MgMnF4 [Cmmm] by RPBE => heat of formation -3.2 eV per atom
RhSn [P213], -0.5% uniaxial strain along [110] by PET-MAD-S 1.6 (machine-learned potential) => strain energy per atom 0.174 meV atom⁻¹, axial stress under uniaxial loading (tensile positive) -0.729 GPa
ordered Si0.5Sn0.5 [P6_3mc], (0001)-plane biaxial strain: +1% by hybrid DFT (HSE06) => theoretical band gap 0.5 eV
BiIn2GaO6 [R3] by DFT (PBE) (remark: without LO-TO splitting) => top zone-centre optical mode 576 1/cm
ZrSi [Cmmm] by DFT (PBE) => average volume per atom 18 Å³/atom [experiment: ZrSi (Cmcm): volume = 17.49 Å³/atom (diffraction)]
ordered In0.2Ga0.8N [I-4m2] by DFT (PBEsol) => directionally averaged hole effective mass (harmonic mean) 0.289 m0
Sb2Te3 [R-3m], +1.5% [11-20] uniaxial strain, lateral dimensions fixed by PBE+D3(BJ) => average nearest-neighbor distance 3.036 Å, d_min(Sb–first shell) 3.007 Å, largest Sb–ligand distance in the first coordination shell 3.166 Å
RhCo [R-3m], +3% biaxial strain in the (0001) plane by DFT (PBE) => average DOS within approximately ±0.2 eV of the Fermi level 1.542 states/eV per atom, Fermi-surface average of vF 3.330 10⁵ m/s, spin polarisation in the vicinity of the Fermi level -36.98 %, maximum local spin moment 1.940 μ_B, mean in-plane normal stress in the tension-positive convention 11.50 GPa
θ-Ni2Si [P6_3/mmc], pressure: 6 GPa by PET-OMat-S (machine-learned potential) => average volume per atom 11 Å³/atom [experiment: Ni2Si (P63/mmc) at ambient pressure: volume = 10.22 Å³/atom (diffraction)]
β-Nb3Br8, (0001)-plane biaxial strain: +2% by PBE+D3(BJ) => cell length a 7.195 Å, unit-cell edge length c 38.20 Å, density 5.340 g/cm3, average nearest-neighbor distance 2.631 Å, d_min(Nb–first shell) 2.566 Å, largest Nb–ligand distance in the first coordination shell 2.898 Å [experiment: unstrained Nb3Br8 (β, R-3m): a = 7.08, c = 38.975 Å, density = 5.404 g/cm³ (X-ray density)]
CdBi2O6 [C2/m] by DFT (PBEsol) => density 7.733 g/cm3, average nearest-neighbor distance 2.083 Å, cell length a 10.73 Å, lattice constant b 4.074 Å, unit-cell edge length c 7.150 Å, conventional unit cell angle β 120.6 deg
Ag2NiSn [Pmm2], (001)-plane biaxial strain: +4.5% by DFT (r2SCAN) => average DOS within approximately ±0.2 eV of the Fermi level 0.451 states/eV per atom
B1 CeS, in the unit cell of LaS by WC (remark: doubtful) => net magnetization 0.4 Bohr magnetons per atom
Cd2TiO4 [Pbam] by DFT (PBE) => average volume per atom 12 Å³/atom
GeSi2N4 [Pm], (100)-plane biaxial strain: -1.2% by PET-OMAD-S (machine-learned potential) => average volume per atom 11 Å³/atom
Co9Mn5 [P3m1] by DFT (PBEsol) => heat of formation 0.0 eV per atom